Simulation summary

Experimentally, unstrained PtMn (tetragonal, P4/mmm) has an ordered moment of 4.3 μB (for Mn, 290 K). Within r2SCAN, CuAu-I-type PtMn (-0.8% uniaxial strain along [001]) (remark: doubtful: the run may have ended in a false, metastable or unconverged electronic or spin state) is found to have a DOS within ~0.4 eV of E<sub>F</sub> of 0.332 states/eV per atom, a maximum phonon frequency at Γ (simulation cell) of 219.9 1/cm and a highest spin moment of any atom of 4.109 μB.
As measured, Ag3AsS4 (Pmn21) has a volume of 22.33 Å³/atom (diffraction). Within rev-vdW-DF2, Ag<sub>3</sub>AsS<sub>4</sub> (space group No. 31) is found to have an average volume per atom of 22.6 Å3/atom.
Within PBEsol, Pd<sub>3</sub>In<sub>2</sub> (space group No. 164) is found to have a ΔH<sub>f</sub> of -0.37 eV per atom.
GeSb<sub>2</sub>Se<sub>4</sub> (space group No. 166) (-1.5% uniaxial strain along [0001]) was studied in PBE0, where its calculated bandgap energy equals 0.85 eV.